Calculated properties

layered α-AlLiO2 by PBE0@PBE -> theoretical smallest direct gap 9.146 eV
ordered In0.5Al0.5N (space group R3m), in the unit cell of GaAlN2 by GGA-PBE -> theoretical smallest direct gap 1.362 eV; vs measured: In0.5Al0.5N (alloy, wurtzite, P63mc): optical gap = 2.56 eV (film, sputtered on sapphire, degenerate n-type 10^20-10^21 cm-3, Burstein-Moss shifted)
rutile GeO2, biaxially strained by -3.6% in the (001) plane, cell otherwise fixed by rigid-ion Morse (force field) -> lowest optical phonon at the zone centre (negative if imaginary) 226.9 cm⁻¹
Ruddlesden-Popper SnBa2O4 by r²SCAN (remark: doubtful) -> hole mass (harmonic mean over directions) 1.782 m_e
CsCl-type MgLa by r²SCAN -> volume 31 Å³/atom; vs measured: volume = 31.05 Å³/atom (diffraction)
B2 CoAl (space group Pm-3m), -1.6% biaxial strain in the (001) plane by GGA-PBEsol -> density 6.444 g/cm³, mean distance to the nearest neighbour 2.432 Å, shortest distance from Al to its first shell of neighbours 2.432 Å, longest distance from Al to its first shell of neighbours 2.432 Å, strain normal to the (001) plane 1.665 %; vs measured: unstrained CoAl (Pm-3m): density = 6.04 g/cm³ (given as specific gravity)
KTaO3 (space group Pm-3m) by rSCAN -> theoretical band gap 2.3 eV; vs measured: band gap = 3.5 eV (n-type)
BeTe (space group F-43m), under biaxial strain of +2.4% in the (110) plane by GFN1-xTB (tight binding) -> volume 22 Å³/atom
Cu3Au-type Pt3Sc by GGA-PBEsol (remark: without LO-TO splitting) -> highest zone-center phonon frequency 236 cm-1
MoVHfC2 (space group R3m), in the unit cell of TiVMoC2 by GGA-PBE -> density of states within about 0.2 eV of the Fermi level 0.316 states/eV per atom
hcp Ti by optB88-vdW -> resistivity times mean free path, ρλ (in the basal plane) 12.52 10⁻¹⁶ Ω m², resistivity times mean free path, ρλ (along c) 9.991 10⁻¹⁶ Ω m²
Mo2WNb (space group Fm-3m) by r²SCAN -> elastic constant C44 95.12 GPa, Drude plasma energy (mean over directions) 7.590 eV, resistivity times mean free path, ρλ (mean over directions) 7.504 10⁻¹⁶ Ω m², Poisson's ratio (Hill average) 0.305, longitudinal speed of sound in a polycrystal 5.896 km/s, transverse speed of sound in a polycrystal 3.125 km/s